DFT results

Task: estimate the SevenNet-l3i5 (machine-learned potential) result for calcium metatantalate (#123).
Answer: average volume per atom 13.8 Å³ per atom
As measured, CaTa2O6 (Pnma) has a volume of 12.41 Å³/atom (diffraction).

Q: What does DFT-HSE06 give for Rb2LiAsF6 (#225)?
A: The average volume per atom is 15.0 Å³ per atom.

Task: estimate the DFT-r2SCAN result for Ga2TeS (#123) (at 3 GPa).
Answer: average volume per atom 20.8 Å³ per atom

Task: estimate the DFT-HSE06 result for ferroelectric lithium tantalate.
Answer: average volume per atom 10.5 Å³ per atom
Experiment gives it a volume of 10.56 Å³/atom (diffraction).

Q: What does DFT-PBEsol give for Co3Pt2Ni (#156)?
A: The average volume per atom is 12.3 Å³ per atom.

Task: estimate the MACE-MPA-0 (machine-learned potential) result for CdPd5Zn2 (P42/mmc).
Answer: average volume per atom 15.6 Å³ per atom

Q: What does SevenNet-l3i5 (machine-learned potential) give for Y6ScGaN8 (P2/m)?
A: The average volume per atom is 13.8 Å³ per atom.

Task: estimate the DFT-PBEsol result for Mn5Si3 (#193) (+0.5% biaxial strain in the (0001) plane).
Answer: average volume per atom 11.0 Å³ per atom
As measured, unstrained Mn5Si3 (P63/mcm) has a volume of 12.38 Å³/atom (diffraction).